| formula | space group | system | method | volume [Å³ per atom] | lab value |
|---|---|---|---|---|---|
| ilmenite ZnSnO<sub>3</sub> | - | +2.4% uniaxial strain along [0001] | PET-MAD-S 1.6 (machine-learned potential) | 11.6 | - |
| CdSn | No. 221 | - | vdW-DF3-opt2 | 25.0 | - |
| MgZnPbSnTe<sub>4</sub> | No. 10 | - | DFT (r2SCAN) | 29.2 | - |
| AgGaC4P2N2 | Cmm2 | - | DFT (r2SCAN) | 27.4 | - |
| gamma-MoC | - | +1% biaxial strain in the (0001) plane | DFT (PBEsol) | 10.3 | - |
| ordered Sn<sub>0.6</sub>Si<sub>0.3</sub>Ge<sub>0.1</sub> | No. 160 | - | GFN1-xTB (tight binding) | 28.9 | - |
| Mg2Zn2STe2Se | Pm | - | r2SCAN+SOC | 26.8 | - |
| In<sub>2</sub>Al<sub>2</sub>AsBi<sub>3</sub> | No. 156 | - | optB88-vdW | 34.5 | - |
| BaBiBS4 | C2/m | - | SevenNet-0 (machine-learned potential) | 25.8 | volume 24.76 Å³/atom (293 K, diffraction) |
| LaAlBr<sub>6</sub> | No. 225 | - | PET-MAD-S 1.6 (machine-learned potential) | 39.8 | - |
| Mo<sub>2</sub>O<sub>2</sub>Br<sub>7</sub>Cl | No. 1 | - | r2SCAN+D3(BJ) | 25.9 | - |
| HfTiCu | No. 107 | +1.5% uniaxial strain along [100] | PET-OMat-S (machine-learned potential) | 17.2 | - |